{"formula": "Y₃CuO", "sg": "P4/mbm, No. 127", "xc": "r²SCAN", "computed band gap [eV]": 0.00}
{"formula": "TiW₇", "sg": "P4/mmm, No. 123", "xc": "SevenNet-l3i5 (machine-learned potential)", "enthalpy of formation [eV/atom]": -0.03}
{"formula": "Y3Sc3AsS5", "sg": "Cm", "xc": "r2SCAN+rVV10", "average DOS within approximately ±0.4 eV of the Fermi level [states/eV per atom]": 0.443}
{"formula": "Zr₃Se₅Te", "sg": "R3, No. 146", "xc": "rev-vdW-DF2", "enthalpy of formation [eV/atom]": -1.28}
{"formula": "NaAl₂S₃I", "sg": "Cm, No. 8", "case": "on the lattice of AgAl2S3I", "xc": "mBJ", "remark": "doubtful", "hole conductivity effective mass (directional harmonic mean) [m_e]": 0.876}
{"formula": "Ge₂BiSbS₆", "sg": "Cm, No. 8", "xc": "PET-MAD-S 1.6 (machine-learned potential)", "remark": "without LO-TO splitting", "highest-frequency Γ mode without LO–TO splitting [cm^-1]": 471}
{"formula": "InGa₂", "sg": "I4/mmm, No. 139", "xc": "HSEsol", "average volume per atom [Å³/atom]": 20.4}
{"formula": "niobium monosulfide", "sg": "P6̄m2, No. 187", "case": "+1.5% uniaxial strain along [1-100]", "xc": "r²SCAN", "average volume per atom [Å³/atom]": 15.7, "lab value": "unstrained NbS (P-6m2): volume 15.55 Å³/atom (diffraction)"}
{"formula": "HfSnO₄", "sg": "Pnc2, No. 30", "xc": "PBEsol", "average volume per atom [Å³/atom]": 12.0}
{"formula": "Cs2SeI6", "sg": "Fm-3m", "xc": "PET-MAD-S 1.6 (machine-learned potential)", "enthalpy of formation [eV/atom]": -1.00}
{"formula": "ZnAu₅P", "sg": "P4/mmm, No. 123", "xc": "PET-OMat-S (machine-learned potential)", "compression modulus [GPa]": 110}
{"formula": "HoFe₃Zn₂", "sg": "P6/mmm, No. 191", "xc": "PET-OMat-S (machine-learned potential)", "average volume per atom [Å³/atom]": 15.2}
{"formula": "Sr₃Bi₂Se₆", "sg": "R3̄m, No. 166", "xc": "HSE06+D3", "unit cell dimension a [Å]": 4.287, "cell length c [Å]": 61.75, "density [g/cm3]": 5.851, "average nearest-neighbor distance [Å]": 3.004}
{"formula": "C₁₀H₁₂P₂O₈S₂", "sg": "P1̄, No. 2", "xc": "r2SCAN+D3(BJ)", "remark": "doubtful", "electron band mass [m_e]": 2.73}
{"formula": "SrZnGe₂O₆", "sg": "R3̄, No. 148", "xc": "mBJ", "remark": "doubtful", "hole conductivity effective mass (directional harmonic mean) [m_e]": 3.000}
{"formula": "TiMo₅", "sg": "Cmmm, No. 65", "xc": "PBEsol+DMFT", "computed band gap [eV]": 0.00}
{"formula": "HfVPt₂S₈", "sg": "P2/m, No. 10", "xc": "rev-vdW-DF2", "computed band gap [eV]": 0.00}
{"formula": "PbRhF₆", "sg": "R3̄, No. 148", "xc": "SevenNet-l3i5 (machine-learned potential)", "lowest optical-branch frequency at the BZ center (negative for an imaginary mode) [cm^-1]": 88.18}
{"formula": "MnFe5", "sg": "Amm2", "xc": "BEEF-vdW", "magnetic moment [μB per atom]": 0.04}
{"formula": "Mo8Cr", "sg": "I4/mmm", "case": "-2% biaxial strain in the (001) plane", "xc": "r2SCAN+rVV10", "average volume per atom [Å³/atom]": 14.7}
{"formula": "FeMn3Pt3", "sg": "P1", "xc": "HSE06", "magnetic moment [μB per atom]": 0.00}
{"formula": "V₂Al", "sg": "I4/mmm, No. 139", "xc": "PBEsol", "remark": "without LO-TO splitting", "highest-frequency Γ mode without LO–TO splitting [cm^-1]": 353}
{"formula": "SrYCuS2Se", "sg": "Cmcm", "xc": "HSE06", "computed band gap [eV]": 2.14}
{"formula": "Rb₂InH₅", "sg": "P4/mmm, No. 123", "xc": "r²SCAN", "lowest optical-branch frequency at the BZ center (negative for an imaginary mode) [cm^-1]": 54.50}